With r²SCAN, we obtain for GaNiLa2 (P21/m) an EFG tensor eigenvalue Vzz for Ni of 8.26 ×10²¹ V/m², a Ni quadrupolar asymmetry parameter ηQ of 0.83, a Ni NQCC (absolute value) of 32.4 MHz, a highest pure quadrupole resonance frequency of nickel of 18.0 MHz, an EFG tensor eigenvalue Vzz for Ga of -5.43 ×10²¹ V/m² and a Ga quadrupolar asymmetry parameter ηQ of 0.32.
With r²SCAN, we obtain for WZr3Ca3N8 (R-3m) an elastic constant C11 of 385 GPa, an elastic constant C12 of 91.6 GPa, an elastic constant C13 of 66.2 GPa, an elastic constant C33 of 302 GPa, an elastic constant C44 of 96.6 GPa and an elastic constant C14 of -5.2 GPa.
With r²SCAN, we obtain for Ga2MgSc2 (P4/mbm) a mean atomic volume of 20 Å^3/atom. Experimentally, Ga2MgSc2 (P4/mbm) has a volume of 20.07 Å³/atom (293 K, diffraction).
Calculations on PuTl2SbTe4 (P2/m) with HSE06 yield a calculated band-gap energy of 0.5 eV.